Computed values

- FeCoB in Ima2, +1.5% (001) epitaxial strain, {100} in tetragonal indexing: r²SCAN average DOS within approximately ±0.4 eV of the Fermi level 0.519 states/eV per atom, degree of spin polarisation around E_F -52.15 %, maximum site-projected spin moment 2.456 μ_B
- HfTiGa4 in I-4m2, Hg substituting for Ga (next to 6 Ga, 2 Hf and 4 Ti), 1 in 16: r²SCAN+SOC average DOS within approximately ±0.4 eV of the Fermi level 0.335 states/eV per atom
- Si4Ge3Sn in P3m1, neutral Si vacancy (next to 4 Si), 32-atom cell: GGA-PBEsol average DOS within approximately ±0.4 eV of the Fermi level 0.198 states/eV per atom
- V₂TaTiC₄ in P2/c, chromium-for-vanadium substitution (site 2 of 2), 25% Cr doping: GGA-PBE average DOS within approximately ±0.4 eV of the Fermi level 0.438 states/eV per atom, degree of spin polarisation around E_F 3.45 %, net μ_spin per cell 1.287 μ_B, maximum site-projected spin moment 1.227 μ_B
- WSiC₂ in P6₃mc: LDA average DOS within approximately ±0.4 eV of the Fermi level 0.398 states/eV per atom
- hcp Y in P6₃/mmc, neutral yttrium interstitial, 36-atom simulation cell: r²SCAN average DOS within approximately ±0.4 eV of the Fermi level 1.490 states/eV per atom
- Ca2N in R-3m, C substituting for N, 25% C: TPSS average DOS within approximately ±0.4 eV of the Fermi level 0.400 states/eV per atom
- half-Heusler MnPtSb: RPBE average DOS within approximately ±0.4 eV of the Fermi level 0.291 states/eV per atom, degree of spin polarisation around E_F 65.65 %, maximum site-projected spin moment 3.907 μ_B [measured: ordered moment 4.02 μB (for Mn, the spin part alone, by x-ray magnetic circular dichroism)]
- La₆In₈GaGe in I4/m: revPBE average DOS within approximately ±0.4 eV of the Fermi level 0.632 states/eV per atom
- RuPd in P4/mmm: GGA-PBEsol average DOS within approximately ±0.4 eV of the Fermi level 1.409 states/eV per atom, modulus of rigidity (Hill average) 129.3 GPa, VRH-averaged elastic modulus E 335.1 GPa, isotropically averaged Drude plasma energy 7.922 eV, intraband plasma energy for polarisation parallel to the basal plane 7.779 eV, ħω_p,c 8.198 eV
- MoVSTe3 in P3m1, neutral Mo-on-V antisite, 24-atom cell: LDA average DOS within approximately ±0.4 eV of the Fermi level 0.427 states/eV per atom, net μ_spin per cell 0.000 μ_B, maximum site-projected spin moment 0.000 μ_B
- TiVSi₄ in Amm2, tungsten-for-vanadium substitution, site fraction 1/6: r²SCAN average DOS within approximately ±0.4 eV of the Fermi level 0.456 states/eV per atom